Simulation summary

Task: estimate the hybrid DFT (HSE06) result for GeC (space group R3m) (using the SiC cell parameters).
Answer: theoretical minimum direct band gap 4.490 eV

Task: estimate the r2SCAN+D3(BJ) result for S (space group P2$_1$/c) ((100) biaxial strain, ε = -1.2%).
Answer: longest S–X distance (X = first-shell neighbor) 2.198 Å and strain perpendicular to the (100) plane 1.362 %

Q: What does r2SCAN+D3(BJ) give for C$_4$H$_6$Cl$_{10}$Si$_4$ (space group P$\bar{1}$) (at p = 4 GPa)?
A: The cell length a is 5.746 Å, the b-axis length is 7.652 Å, the lattice parameter c is 8.479 Å, the density ρ is 2.357 g cm⁻³, the ⟨d$_{NN}$⟩ is 1.607 Å and the shortest H–neighbor distance in the first coordination shell is 1.091 Å.
Experiment gives C4H6Cl10Si4 (P-1) a = 6.19, b = 8.397, c = 9.041 Å (single crystal, 293 K, single-crystal X-ray diffraction, on the paper's own axes).

Task: estimate the DFT (PBEsol) result for GaAg$_7$ (space group Pmmm).
Answer: average DOS within approximately ±0.2 eV of the Fermi level 0.275 states/eV per atom, Hill-averaged shear modulus G$_H$ 24.11 GPa, Young's modulus (Voigt–Reuss–Hill average) 67.57 GPa, VRH Poisson's ratio 0.401, polycrystalline longitudinal sound velocity 3.756 km s⁻¹ and speed of sound (shear waves, polycrystal) 1.526 km s⁻¹

Task: estimate the mBJ result for RbCsH$_2$Cl$_4$ (space group I422) (at p = 1 GPa).
Answer: theoretical bandgap 7.88 eV

Task: estimate the hybrid DFT (HSE06) result for Mg2CuGaSe4 (space group I-4).
Answer: cell length a 5.785 Å, lattice parameter c 11.56 Å, density ρ 4.274 g cm⁻³, ⟨d$_{NN}$⟩ 2.465 Å, shortest Mg–neighbor distance in the first coordination shell 2.562 Å and longest Mg–X distance (X = first-shell neighbor) 2.581 Å

Task: estimate the mBEEF result for Hg$_2$PbSSe$_2$ (space group Cmc2$_1$).
Answer: formation energy per atom -0.25 eV/atom

Q: What does MACE-MPA-0 (machine-learned potential) give for ZnPbS$_2$O$_8$ (space group P$\bar{3}$) (using the BaZnS$_2$O$_8$ cell parameters)?
A: The stiffness matrix element C11 is 20.49 GPa, the stiffness matrix element C12 is 50.87 GPa, the stiffness matrix element C13 is 24.86 GPa, the stiffness matrix element C33 is 59.14 GPa and the stiffness matrix element C44 is -91.41 GPa.

Q: What does SevenNet-0 (machine-learned potential) give for CdBaNaSb (space group F$\bar{4}$3m)?
A: The volume per atom is 33.4 Å^3/atom.

Q: What does DFT (r2SCAN) give for MoAg2 (space group Immm) (remark: doubtful)?
A: The largest atomic spin magnetic moment is 1.020 μ_B.

Task: estimate the MACE-MPA-0 (machine-learned potential) result for CaAu5Ge2 (space group Immm).
Answer: formation energy per atom -0.27 eV/atom

Task: estimate the DFT-LDA result for Al$_3$FePt$_2$Hf$_3$ (space group P$\bar{6}$2m) (remark: doubtful: it includes the strain energy of another functional's geometry).
Answer: formation energy per atom -0.84 eV/atom

Q: What does SCAN give for MgCdSeTe (space group Pmn2$_1$)?
A: The electron effective mass is 0.15 m_0.

Task: estimate the MS2 result for Bi$_2$NiFeZr$_4$ (space group Pm).
Answer: average DOS within approximately ±0.2 eV of the Fermi level 0.760 states/eV per atom

Task: estimate the DFT (PBEsol) result for Zr$_4$PSe$_5$ (space group C2/m).
Answer: lowest zone-center optical phonon frequency (negative if imaginary) 65.16 1/cm

Task: estimate the DFT-LDA result for MgBaO$_2$ (space group P4/mmm) (remark: doubtful: the gap is so narrow that the bands may be crossed or inverted).
Answer: theoretical minimum direct band gap 0.647 eV

Q: What does BEEF-vdW give for Fe2Ni5Pd5 (space group Pmm2) (Pmm2 order with 38% unlike pairs)?
A: The magnetization M is 0.92 μB per atom.

Task: estimate the GW (G0W0@PBE) result for fluorite-type PtSn2 (space group Fm-3m).
Answer: average DOS within approximately ±0.2 eV of the Fermi level 0.338 states/eV per atom and Fermi-surface average of v$_F$ 8.592 10⁵ m/s

Task: estimate the RPA@r2SCAN result for InRbAsH (space group P6$_3$mc).
Answer: formation energy per atom -0.41 eV/atom

Q: What does MEAM (force field) give for Cu$_3$Pt (space group P4/nmm) (+2.4% biaxial strain parallel to (001), zero out-of-plane strain)?
A: The energy relative to the unstrained structure is 16.12 meV atom⁻¹ and the ⟨σ$_∥$⟩ (tension positive) is 7.881 GPa.

Task: estimate the r2SCANh result for BeCs$_4$AsP (space group R3m).
Answer: theoretical bandgap 1.69 eV

Task: estimate the evGW@r2SCAN result for C$_{14}$H$_8$Se$_2$ (space group P2$_1$/c) ((100) biaxial strain, ε = -1%).
Answer: theoretical minimum direct band gap 4.523 eV

Task: estimate the RS-DDH result for Sr$_2$OPo (space group P4/nmm).
Answer: theoretical minimum direct band gap 2.823 eV

Q: What does DFT (PBEsol) give for Mo$_5$TiTa$_2$ (space group I4/mmm)?
A: The formation energy per atom is -0.15 eV/atom.

Q: What does PBEsol+DMFT give for NiTlTe (space group C2/m) (on the lattice of NiTlSe)?
A: The largest long-lived d-shell local moment in the paramagnetic state is 0.057 μ_B, the largest instantaneous d-shell magnetic moment is 0.946 μ_B and the effective mass enhancement is 1.171.

Task: estimate the DFT (PBEsol) result for PtIrCa$_2$O$_6$ (space group P$\bar{3}$m1) (using the Ba$_2$IrPtO$_6$ cell parameters) (remark: doubtful).
Answer: average DOS within approximately ±0.2 eV of the Fermi level 0.865 states/eV per atom and spin polarization around the Fermi energy -15.31 %

Task: estimate the DFT (r2SCAN) result for AlAgSeSO$_8$ (space group C2/m) (C2/m ordering, 100% unlike pairs).
Answer: volume per atom 12.5 Å^3/atom

Task: estimate the PET-OMat-S+D3(BJ) (machine-learned potential) result for ZnBe$_4$Se$_5$ (space group I$\bar{4}$m2).
Answer: lowest zone-center optical phonon frequency (negative if imaginary) 67.05 1/cm

Task: estimate the TM result for SnNi$_5$ (space group R32) (ISPIN = 1).
Answer: average DOS within approximately ±0.4 eV of the Fermi level 1.516 states/eV per atom

Task: estimate the BEEF-vdW result for Ta8Cr (space group I4/mmm).
Answer: average DOS within approximately ±0.2 eV of the Fermi level 1.325 states/eV per atom

Q: What does DFT (r2SCAN) give for GaCdZnLiSe$_4$ (space group I$\bar{4}$) ((110) biaxial strain, ε = +0.75%)?
A: The electron effective mass is 0.17 m_0.

Task: estimate the DFT (PBEsol) result for AgPd$_2$Ba$_2$ (space group C2/c).
Answer: Debye temperature Θ$_D$ from the average sound velocity 175.0 K